First-principles data

formula  symmetry  system  measured  theory  remark  result
Li4OS  P-43m  -  -  MACE-MPA-0 (machine-learned potential)  -  cell volume per atom 18.1 Å3/atom
PtH4  I41md  -2% biaxial strain in the (001) plane  -  PET-OMAD-S (machine-learned potential)  -  lowest ω_opt(Γ) (< 0 if imaginary) 115.1 1/cm
gamma-TiFeH2  Cmmm  -  -  PBE  -  net magnetization 0.00 Bohr magnetons per atom
Fe7Ni  C2/m  -1% biaxial strain in the (001) plane  -  PBE  -  theoretical energy band gap 0.00 eV
2H-ZnS  -  starting prototype: wurtzite  band gap 3.91 eV (2H, 2 K, gap at Gamma)  PBE0@PBE  -  theoretical energy band gap 4.22 eV
Ba2NbZrO6  P4/mmm  on the lattice of Pb2NbZrO6  -  LAK  -  mean density of states in a window of roughly ±0.2 eV centred on EF 0.237 states/eV per atom
SrCrGe2O7  Cmcm  -  -  PBE+U  -  net magnetization 0.18 Bohr magnetons per atom
Ge2BiSb3Te8  C222  -  -  PBEsol  -  lattice parameter a 8.563 Å; cell parameter along the b axis 11.98 Å; unit-cell edge length c 8.524 Å; density 6.607 g cm⁻³; average nearest-neighbour interatomic distance 2.966 Å
GeSb2S2Te2  Cm  -  -  WC  doubtful: the gap is so narrow that the bands may be crossed or inverted  theoretical minimum direct energy gap 0.159 eV
CdCl2-type NiCl2  R-3m  +1% biaxial strain in the (0001) plane  -  rev-vdW-DF2  without LO-TO splitting  highest optical phonon frequency at Γ 259 1/cm
CdI2-type PtO2  -  -  -  PET-MAD-S 1.6+D3(BJ) (machine-learned potential)  -  cell volume per atom 11.5 Å3/atom
AuNiSn2  P-31m  -  -  MACE-MPA-0 (machine-learned potential)  -  formation energy from the elements -0.17 eV per atom
CdCl2  -  2D slab  -  PBE+D3(BJ)  -  VBM depth below vacuum 7.96 eV
K4ZnP2  R-3m  -0.5% biaxial strain parallel to (0001)  -  revPBE  -  ΔE vs. the undeformed cell 0.205 meV atom⁻¹; average in-plane stress (tensile positive) -0.203 GPa
Pb4Sn2P2O13  Imm2  constrained to the Pb4Sn2Sb2O13 lattice  -  HSE06  -  theoretical minimum direct energy gap 2.163 eV
Fe7Co4Ni3  P4/mmm  at a pressure of 16 GPa  -  PBEsol  -  lattice parameter a 2.797 Å; unit-cell edge length c 18.44 Å; density 9.241 g cm⁻³; average nearest-neighbour interatomic distance 2.373 Å; minimum first-shell coordination distance d_min of Fe 2.369 Å; longest center-to-vertex distance in the Fe coordination polyhedron 2.797 Å
Pt2PdNiSi4  Pm  applied [100]–[010] shear of +2.4%  -  PBEsol  -  average nearest-neighbour interatomic distance 2.366 Å; minimum first-shell coordination distance d_min of Pt 2.348 Å; longest center-to-vertex distance in the Pt coordination polyhedron 2.867 Å
Pb2HfNbO6  P4/mmm  -1.5% biaxial strain parallel to (001)  -  optB88-vdW  -  cell volume per atom 13.7 Å3/atom
HgPbSe2  P3m1  -  -  PET-MAD-S 1.6 (machine-learned potential)  -  cell volume per atom 34.6 Å3/atom
orthorhombic NiSi  Pnma  uniaxial strain ε = -0.5% along [010]  unstrained NiSi (Pnma): volume 12.09 Å³/atom (diffraction)  GFN1-xTB (tight binding)  doubtful: it relaxed to a cell whose proportions differ from the given one's by over 8%  cell volume per atom 13.9 Å3/atom
In4P3Cl3  P-1  +2% (001) biaxial strain, out-of-plane dimension fixed  -  PBE+D3(BJ)  -  average nearest-neighbour interatomic distance 2.560 Å; minimum first-shell coordination distance d_min of Cl 2.634 Å; longest center-to-vertex distance in the Cl coordination polyhedron 2.919 Å
NiAs-type CrSb  -  collinear AFM, moments changing sign from one (0001) plane to the next  -  PBEsol  doubtful  mean density of states in a window of roughly ±0.2 eV centred on EF 0.315 states/eV per atom; average band velocity magnitude at EF 2.973 10⁵ m/s
B2 CsH  -  -  CsH (Fm-3m): volume 32.40 Å³/atom (diffraction)  PW91  -  cell volume per atom 28.1 Å3/atom
Lu4CoSn8  Pmm2  +0.5% biaxial strain in the (001) plane  -  MACE-MPA-0 (machine-learned potential)  -  cell volume per atom 24.3 Å3/atom
MgGeN2  R3m  -  -  WC  -  incompressibility 128 GPa
Li2TaSbO6  P4/m  -  -  GW (G0W0 from PBEsol)  -  theoretical energy band gap 3.25 eV
TaWS4  P-6m2  +2% (0001) biaxial strain, out-of-plane dimension fixed  -  r2SCAN  -  mean density of states in a window of roughly ±0.2 eV centred on EF 0.397 states/eV per atom
bcc Ni  -  -  Ni (fcc, Fm-3m): ordered moment 0.6 μB (for Ni, 0 K, neutron diffraction)  PBEsol  -  mean density of states in a window of roughly ±0.2 eV centred on EF 1.685 states/eV per atom; average band velocity magnitude at EF 2.679 10⁵ m/s; spin polarisation of the electronic states near the Fermi level -57.34 %; largest single-site spin moment (m_max) 0.549 Bohr magnetons
Hg4MgSeTe4  I-4  -  -  SevenNet-l3i5 (machine-learned potential)  -  lowest ω_opt(Γ) (< 0 if imaginary) 18.90 1/cm
ScBN2  P-6m2  -  -  rev-vdW-DF2  -  lowest ω_opt(Γ) (< 0 if imaginary) -449.6 1/cm
PbCuPF  P4/mmm  -  -  PBEsol  without LO-TO splitting  highest optical phonon frequency at Γ 375 1/cm
Ru2CoNi  P4/mmm  constrained to the Fe2CoNi lattice  -  PBE  -  average nearest-neighbour interatomic distance 2.467 Å; ⟨dNN⟩ (Ru site, 14-fold coordination) 2.636 Å